Calculated properties

With r²SCAN, we obtain for SrCaN4 in C2 a rms displacement at 298 K (N, a) of 0.100 Å, a rms displacement at 298 K (N, b) of 0.093 Å and a rms displacement at 298 K (N, c) of 0.095 Å.
With r²SCAN, we obtain for triclinic Cu₅Bi₂B₄O₁₄ in P-1, #2 (absolute temperature 300 K) a frequency below which heat is carried (90%) of 200 cm-1.
Calculations on orthorhombic sodium trithiophosphate in Cmc2₁, #36 (absolute temperature 300 K) with r²SCAN yield a lattice thermal conductivity of 1.3 W/(m K), an isotopically pure lattice thermal conductivity of 1.3 W/(m K) and a heat capacity weighted anharmonic linewidth percent of frequency of 5.8.
Calculations on La2Cu3AuSn4 in P-4m2 with r²SCAN yield a quadrupole coupling size (Au) of 97.7 MHz and a highest NQR line (Au) of 48.8 MHz.
Calculations on electrons as charge carriers in rhombohedral Bi₆GeSe₁₀ in R-3m, #166 with r2SCAN with spin–orbit coupling (remark: The undoped crystal's own electrons and holes change the coefficient by 10 μV/K or more up to 10¹⁸ per cm³ at 300 K, up to 10¹⁹ at 600 K and up to 10¹⁹ at 900 K, and the second set's often at heavier doping and lower temperature too. Those values hang on the gap, and on giving electrons and holes the same relaxation time. r2SCAN usually makes a gap too narrow. HSE06 gives these bands a gap of 0.18 eV) yield a highest power factor over relaxation time (300 K) of 1.5 ×10¹⁰ W/(m K² s) and a highest power factor over relaxation time (600 K) of 5.2 ×10¹⁰ W/(m K² s).
Calculations on orthorhombic AlGaAuNb in Pmmm, #47 with r²SCAN yield a field gradient Vzz (Au) of 28.3 ×10²¹ V/m² and a field gradient's asymmetry (Au) of 0.34.
With HSE06 with spin–orbit coupling, we obtain for electrons in CdS in P63mc a Seebeck coefficient at 300 K (doping 1e+18 per cm³) of -270 μV/K and a Seebeck coefficient at 300 K (doping 1e+20 per cm³) of -27 μV/K.
With r2SCAN with HSE06 band edges, we obtain for Mg replacing Sm in double perovskite O6SbSmSr2 (remark: 4f levels left out) a transition level above valence band (0/-1) of 1.12 eV and a transition level below conduction band (0/-1) of 4.51 eV.
With r²SCAN, we obtain for tetragonal AgRbF₃ in I4/mcm, #140 an absorption of a small sphere in water (400 to 700 nm) of 17 μm²/μm³ and an absorption of a small sphere in water (700 to 1350 nm) of 51 μm²/μm³.
Calculations on N_O in tetragonal ordered Sr₀.₈Ca₀.₂O in I4/m, #87 (Wyckoff 2b, (x, y, z) = (0, 0, 0.5)) with r2SCAN with HSE06 band edges yield a zero phonon line (hole capture at charge -1) of 2.58 eV, a relaxation energy (hole capture at charge -1) of 0.88 eV, a mean phonon energy (hole capture at charge -1) of 43 meV, a lower bound on the Huang Rhys factor (hole capture at charge -1) of 20.3, a classical barrier to nonradiative capture (hole capture at charge -1) of 0.82 eV and an emission peak if radiative (hole capture at charge -1) of 1.70 eV.
Calculations on triclinic W₂FeYO₈ in P-1, #2 with r²SCAN yield a Neel temperature of 51 K.
With r²SCAN, we obtain for amorphous N28Ti28Mg23Cu21 (remark: a learned potential made the glass) a mean coordination of 10.067 and a mean bond length of 2.628 Å.
With r²SCAN, we obtain for tetragonal FeRh₂Sb in I4/mmm, #139 a lowest plasmon of 17.21 eV and a width of hyperbolic range of 0.00 eV.
Calculations on orthorhombic Fe₂Sc₃Si₃ in Cmcm, #63 with r2SCAN with spin–orbit coupling yield an orbital moments (spins along b, Fe) of 0.050 μB and an orbital moments (spins along c, Fe) of 0.047 μB.
Calculations on 197Au Mössbauer spectroscopy of orthorhombic AuV₃N in Imma, #74 with r²SCAN yield a quadrupole splitting (Au) of -1.26 mm/s, a field gradient Vzz (Au) of -11.8 ×10²¹ V/m² and a field gradient's asymmetry (Au) of 0.16.
With r2SCAN with spin–orbit coupling, we obtain for trigonal AlInAg₂O₄ in P-3m1, #164 (remark: The undoped crystal's own electrons and holes change the coefficient by 10 μV/K or more up to 10¹⁸ per cm³ at 900 K, and the second set's often at heavier doping and lower temperature too. Those values hang on the gap, and on giving electrons and holes the same relaxation time. r2SCAN usually makes a gap too narrow. HSE06 gives these bands a gap of 2.03 eV) a undoped conductivity over relaxation time (600 K) of 0.00027 ×10¹⁸ per Ω m s.
Calculations on rhombohedral IrAg₆Cl₁₂ in R-3, #148 with r2SCAN+rVV10 yield a field gradient Vzz (Ag) of 3.63 ×10²¹ V/m², a field gradient's asymmetry (Ag) of 0.67, a field gradient Vzz (Ir) of 0.83 ×10²¹ V/m², a field gradient's asymmetry (Ir) of 0.00, a quadrupole coupling size (Ir) of 16.4 MHz and a highest NQR line (Ir) of 8.20 MHz.
Calculations on Cu3PS4 in Pmn21 (on the r2SCAN structure) with G0W0 from r2SCAN yield a computed band gap of 2.23 eV.
Calculations on tetragonal Ga₂MnV in P4/mmm, #123 with r2SCAN with spin–orbit coupling yield an orbital moments (spins along c, Mn) of 0.016 μB and an orbital moments (spins along a, Mn) of 0.012 μB.
With r2SCAN+rVV10 with HSE06 band edges, we obtain for Nb_Ti in monoclinic Ti₃Pb₂O₈ in C2/m, #12 (4h position, fractional coordinates 0, 0.26, 0.5, optimal growth conditions for forming this defect) a formation energy with Fermi level at valence band top (charge +1) of -1.59 eV and a formation energy with Fermi level at valence band top (charge 0) of 0.69 eV.
With r2SCAN+rVV10, we obtain for monoclinic AuPdSr₄ in C2/c, #15 a field gradient Vzz (Au) of 6.01 ×10²¹ V/m² and a field gradient's asymmetry (Au) of 0.05.
With r²SCAN, we obtain for tetragonal Au₄Ag₃Mn in I4/mmm, #139 a quadrupole coupling size (Au) of 54.8 MHz and a highest NQR line (Au) of 30.3 MHz.
With r²SCAN, we obtain for α-zirconium sulfate (absolute temperature 300 K) a median free path (heat carriers) of 3.1 nm and a median lifetime (heat carriers) of 1.5 ps.
Calculations on PbCu2O2 in C2/c (on the r2SCAN structure) with G0W0 from HSE06 yield a computed band gap of 1.93 eV. Experimentally, it has a band gap of 1.7 eV (powder, optical measurement).